First-principles data

| Formula | Symmetry | lab value | Method | Mean atomic volume [Å³ per atom] |
|---|---|---|---|---|
| 1T-tantalum disulfide | P-3m1, no. 164 | TaS2 (Fmm2): volume = 35.06 Å³/atom (diffraction) | PBE+D3(BJ) | 18 |
| Cs2HfS3 | P21/m, no. 11 | - | DFT-PBEsol | 29 |